First-principles data

| Crystal | Symmetry | System | Functional | Remark | Result | experiment |
|---|---|---|---|---|---|---|
| PbMnO3 | R-3m | compare: structure | GGA-PBEsol | - | V0 (PBEsol) 13.09 Å^3/atom; energy of formation ΔEf (GGA-PBEsol) -1.491 eV atom⁻¹; largest magnetic moment on any atom in GGA-PBEsol 2.33 μ_B | - |
| orthorhombic aluminum trifluoride | Cmmm | compare: structure | GGA-PBEsol | - | V0 (PBEsol) 12.58 Å^3/atom; energy of formation ΔEf (GGA-PBEsol) -3.523 eV atom⁻¹ | AlF3 (R-3c): volume = 10.90 Å³/atom (diffraction), formation enthalpy = -1504 kJ/mol, or -3.897 eV/atom (298 K) |
| orthorhombic SmGaSb2 | C2221 | compare: mixture | GGA-PBEsol | 4f levels left out | V0 (PBEsol) 25.25 Å^3/atom; energy of formation ΔEf (GGA-PBEsol) -0.676 eV atom⁻¹ | volume = 25.77 Å³/atom (295 K, diffraction) |
| rhombohedral perovskite caesium germanium iodide | - | compare: elements | GGA-PBEsol | - | V0 (PBEsol) 40.51 Å^3/atom; energy of formation ΔEf (GGA-PBEsol) -0.839 eV atom⁻¹ | volume = 42.79 Å³/atom (293 K, diffraction) |
| tetragonal Cs3NiCl5 | I4/mcm | compare: mixture | GGA-PBEsol | - | V0 (PBEsol) 33.21 Å^3/atom; energy of formation ΔEf (GGA-PBEsol) -1.553 eV atom⁻¹ | - |
| rhombohedral HgTi4TaF4 | R3m | compare: mixture | GGA-PBEsol | - | V0 (PBEsol) 16.03 Å^3/atom; energy of formation ΔEf (GGA-PBEsol) -1.777 eV atom⁻¹ | - |
| hexagonal LaCo3Ni2 | P6/mmm | compare: mixture | GGA-PBEsol | - | V0 (PBEsol) 13.78 Å^3/atom; energy of formation ΔEf (GGA-PBEsol) -0.084 eV atom⁻¹; largest magnetic moment on any atom in GGA-PBEsol 1.47 μ_B | - |
| cubic bismuth fluoride | - | compare: structure | GGA-PBEsol | - | V0 (PBEsol) 11.55 Å^3/atom; energy of formation ΔEf (GGA-PBEsol) -2.212 eV atom⁻¹ | volume = 12.10 Å³/atom (295 K, diffraction), formation enthalpy = -904 kJ/mol (cubic) |
| rhombohedral BaRh2Zn | R-3m | compare: structure | GGA-PBEsol | - | V0 (PBEsol) 18.51 Å^3/atom; energy of formation ΔEf (GGA-PBEsol) -0.265 eV atom⁻¹ | - |
| K4Ta3NbO12 | R-3m | compare: mixture | GGA-PBEsol | - | V0 (PBEsol) 14.73 Å^3/atom; energy of formation ΔEf (GGA-PBEsol) -2.657 eV atom⁻¹ | - |
| ScP2 | P21/c | compare: mixture | GGA-PBEsol | - | V0 (PBEsol) 16.34 Å^3/atom; energy of formation ΔEf (GGA-PBEsol) -1.034 eV atom⁻¹ | - |
| tetragonal LaVO4 | I41/amd | compare: elements | GGA-PBEsol | - | V0 (PBEsol) 14.93 Å^3/atom; energy of formation ΔEf (GGA-PBEsol) -3.085 eV atom⁻¹ | LaVO4 (P21/c): volume = 13.90 Å³/atom (293 K, diffraction) |